Simulation summary

crystal; symmetry; expt.; functional; atomic volume [A^3/atom]
W2B; I4/mcm; volume 12.26 Å³/atom (diffraction); r²SCAN; 12.3